Ti$_{3}$Mo$_{3}$B$_{4}$ (012) surface (space group Amm2) by r²SCAN → E$_{surf}$ 3.4 J/m2
Ti9O2N4 (space group P-3c1) by r²SCAN → B$_{0}$ 231 GPa
Ru$_{2}$VIn (space group P4/mmm) by r²SCAN → mean atomic volume 15 Å³/atom
ordered CuGaTe$_{1.5}$Se$_{0.5}$ (space group C2) by HSE06+D3 → mean atomic volume 25 Å³/atom
KInTe$_{2}$ (space group I4/mcm) by HSE → total magnetic moment per atom 0.0 μ_B/atom
CePd2Ga3 (space group P6/mmm) by r2SCAN+rVV10 → mass per unit volume 8.79 g/cc, formation energy with respect to competing phases 8 meV/atom, cohesive energy 4.50 eV atom⁻¹, electronic density of states at the Fermi level N(E$_{F}$) 0.54 per eV per atom
LaNb$_{2}$Os$_{2}$ (space group I4/mmm) by GGA-PBEsol → B$_{0}$ 171 GPa
γ-Ti$_{3}$O$_{5}$ (310) surface by r²SCAN → WF 3.7 eV
C$_{3}$N$_{3}$Cl$_{3}$ (space group C2/c) by r2SCAN+D4 → mass per unit volume 1.99 g/cc, formation energy with respect to competing phases 102 meV/atom
CuScSeS (space group P3m1) by r²SCAN → mean atomic volume 20 Å³/atom
V$_{3}$AsN (space group Cmcm) by GGA-PBEsol → total magnetic moment per atom 0.0 μ_B/atom
EuZnSi (space group P63/mmc), (0001) surface by r²SCAN → WF 2.0 eV
TlYTe$_{4}$ (space group P4/nbm), light: 638, lifetime: 1, gap: G0W0, bands: semilocal by AMSET (on r2SCAN's bands) → electron mobility (μ$_{e}$) of the cell's absorber 127.8 cm2/V·s, hole mobility in the cell 84.9 cm2/V·s
V3GaC2 (space group P63/mmc) by GGA-PBEsol → B$_{0}$ 219 GPa
TiMnPt$_{2}$ (112) surface (space group I4/mmm) by r²SCAN → E$_{surf}$ 1.7 J/m2
TiMn$_{3}$ (space group Cm) by r²SCAN → mean atomic volume 14 Å³/atom
monoclinic FeGe (31$\bar{2}$) surface by r²SCAN → WF 4.6 eV
Rb3BS3 (space group P21/c) by r²SCAN → mean atomic volume 30 Å³/atom [observed: volume 29.69 Å³/atom (diffraction)]
Hf$_{2}$ZrN$_{4}$ (space group Pnma) by HSE → E$_{form}$ -1.7 eV atom⁻¹
Fe$_{3}$Pd$_{4}$Cu (space group P4/mmm) by r²SCAN → theoretical energy band gap 0.0 eV
AgCdGaTe$_{3}$ (100) surface (space group Cm) by r2SCAN+rVV10 (remark: may be polar) → E$_{surf}$ 0.4 J/m2
V$_{2}$GeC MAX phase, treated as non-magnetic by r²SCAN → theoretical energy band gap 0.0 eV [observed: V2GeC (MAX phase, P63/mmc): band gap 0 eV (a metal, no gap)]
V$_{2}$O$_{3}$ (space group C2/c) by r2SCAN+U → theoretical min. direct gap 0.87 eV [observed: band gap 0.6 eV (at an unstated temperature)]
chalcopyrite MgSiP2 (space group I-42d) by r²SCAN → ε$_{∞}$ (r2SCAN) 7.71 [observed: electronic permittivity 7.622 (single crystal, along c, ellipsometry)]
A15 Ti$_{3}$Pt by r²SCAN (remark: the magnetic order is undecided) → total magnetic moment per atom 0.1 μ_B/atom
BaCo$_{5}$As$_{3}$ (space group Cmcm) by r2SCAN+DMFT at 600 K with a fixed double counting → magnetic-ion contribution to the states at the poorer edge of the DMFT gap (0 if there is no gap or a wide band sets it) 0.00 %
Co$_{4}$GaGe$_{3}$ (01$\bar{1}$2) surface (space group R3) by r²SCAN → E$_{surf}$ 1.4 J/m2
Ni$_{5}$Zn$_{3}$ (space group Cmmm) by r²SCAN → maximum magnetic moment on an individual atom 0.45 μB, saturation magnetisation μ_0M_s 0.15 T, unsigned degree of spin polarisation at E$_{F}$ 52 %, energy change from FM to the most stable non-FM ordering 41 meV per magnetic atom
Bi-II by r2SCAN+rVV10 → mean atomic volume 33 Å³/atom [observed: Bi (R-3m): volume 35.07 Å³/atom (78 K, diffraction)]
Lu$_{3}$AlO$_{6}$ (space group R$\bar{3}$) by r²SCAN → mass per unit volume 8.71 g/cc, formation energy with respect to competing phases 33 meV/atom, cohesive energy 7.07 eV atom⁻¹
Al$_{4}$CO$_{4}$ (space group Cmc2$_{1}$) by diffusion Monte Carlo on cohesion (with LDA's fixed nodes, against r2SCAN) → change in cohesive energy on going from DFT to diffusion QMC -0.02 eV atom⁻¹
YAl3N4 (space group Pmn21) by r²SCAN → mass per unit volume 3.90 g/cc, cohesive energy 5.84 eV atom⁻¹